DFT results

Pt3Ge (I4/mcm), at 9 GPa
functional: PBEsol
volume: 14.5 A^3/atom

monoclinic antimony trioxide (P2_1/m, #11), external pressure of 6 GPa
functional: rev-vdW-DF2
volume: 15.0 A^3/atom
measured: Sb2O3 (Fd-3m) at ambient pressure: volume 17.17 Å³/atom (diffraction)